YRh₂Ga₃ (P6/mmm) | DFT-r2SCAN | volume: 16.9 Å³ per atom
ScRhZn₂Cd₂ (Imm2) | mBEEF | volume: 17.0 Å³ per atom
Ca₃As₂P (P-62m), -1.5% [0001] uniaxial strain | DFT-r2SCAN | volume: 25.3 Å³ per atom
α-quartz GeO2 (P3121), +1.5% biaxial strain in the (0001) plane | r2SCAN+D3(BJ) | volume: 13.6 Å³ per atom; vs experimental value: unstrained GeO2 (P3121): volume 13.54 Å³/atom (298 K, diffraction)
kesterite copper zinc germanium sulfide (I-4) | DFT-PBEsol | volume: 18.2 Å³ per atom
Rb₃RhH₆ (Fm-3m) | MACE-MPA-0 (machine-learned potential) | volume: 16.0 Å³ per atom
Al (aluminum) (I4/mmm) | DFT-r2SCAN | volume: 16.3 Å³ per atom; vs experimental value: Al (Fm-3m): volume 16.60 Å³/atom (diffraction)
Be₂CdZn₂S₅ (R3m), +3% isotropic strain within the (11-20) plane | MACE-MPA-0 (machine-learned potential) | volume: 19.6 Å³ per atom
B8 barium oxide, initialized in the P63/mmc phase | DFT-r2SCAN | volume: 20.5 Å³ per atom
diyttrium carbide electride (R-3m) | rev-vdW-DF2 | volume: 22.7 Å³ per atom; vs experimental value: volume 22.71 Å³/atom (diffraction)
Sc₄Ru (I4/m) | DFT-HSE06 | volume: 21.8 Å³ per atom
Sc2CuGa3 (P3m1) | r2SCAN+SOC | volume: 17.2 Å³ per atom
Cu₂SiS₃ (Imm2) | BEEF-vdW | volume: 18.2 Å³ per atom
Ca2PtN2 (I4/mmm) | SevenNet-l3i5 (machine-learned potential) | volume: 16.6 Å³ per atom
PtNi₂Ga (P4/mmm) | PET-OMat-S (machine-learned potential) | volume: 12.8 Å³ per atom
RhAuCuZn (Pmmm) | DFT-PBEsol | volume: 13.7 Å³ per atom